First-principles data

Q: What does HSEsol+SOC give for a (110)-oriented surface of InKCs2Cl6 in Fm-3m (7.7 Å thick layer)?
A: The calculated band gap is 4.89 eV.

Experiment gives bulk CaMoO4 (I41/a) a band gap of 3.87 eV (powder, optical band gap).
Q: What does r²SCAN give for a (001)-oriented surface of scheelite-type calcium molybdate (11.3 Å thick layer)?
A: The calculated band gap is 3.71 eV.

Task: estimate the PBEsol+D3(BJ) result for a (010)-oriented surface of Al2Zn3Mg2 in C2/m (10.2 Å thick layer).
Answer: calculated band gap 0.00 eV

Task: estimate the HISS+SOC result for Al2AuPtCa in P4/nmm.
Answer: calculated band gap 0.00 eV

Experimentally, CdS0.6Te0.4 (alloy) has an optical gap of 1.54 eV (film, direct allowed transition, Tauc plot).
Q: What does HSE06 give for a (11-20)-oriented surface of ordered CdS0.6Te0.4 in R3m (6.4 Å thick layer)?
A: The calculated band gap is 2.35 eV.

Task: estimate the PBEsol result for Pb3ZnLa5 in P6_3/mcm.
Answer: calculated band gap 0.00 eV

Task: estimate the HSE06 result for Pd3Rh3ScY5 in Imm2.
Answer: calculated band gap 0.00 eV

Task: estimate the HSE03 result for a (110)-oriented surface of Au2IrMg3 in P4/mmm (4.4 Å thick layer).
Answer: calculated band gap 0.00 eV

Q: What does HSE06 give for a (11-20)-oriented surface of ordered Ga0.75Al0.25P0.5Sb0.5 in R3m (8.2 Å thick layer)?
A: The calculated band gap is 1.53 eV.

Task: estimate the GW (G0W0 from PBE) result for ordered In0.6Al0.2Ga0.2P in C222_1.
Answer: calculated band gap 1.79 eV

Q: What does r2SCAN+SOC give for a (100)-oriented surface of Ir2LaGeSi in I4mm (4.1 Å thick layer)?
A: The calculated band gap is 0.00 eV.

Q: What does HSE06 give for a (110)-oriented surface of Cr4W3V in P4/mmm (10.5 Å thick layer)?
A: The calculated band gap is 0.00 eV.

Task: estimate the HSE06 result for a (100)-oriented surface of CrThS3 in Pnma (14.2 Å thick layer) (remark: not the ground state; doubtful).
Answer: calculated band gap 0.40 eV

Q: What does LDA give for a (110)-oriented surface of L10 IrTa (8.1 Å thick layer)?
A: The calculated band gap is 0.00 eV.

Q: What does HSE06 give for HgZn3Cd2S5Te in P1?
A: The calculated band gap is 2.02 eV.

Task: estimate the PBEsol result for ordered In0.25Al0.75As in Pmm2.
Answer: calculated band gap 1.17 eV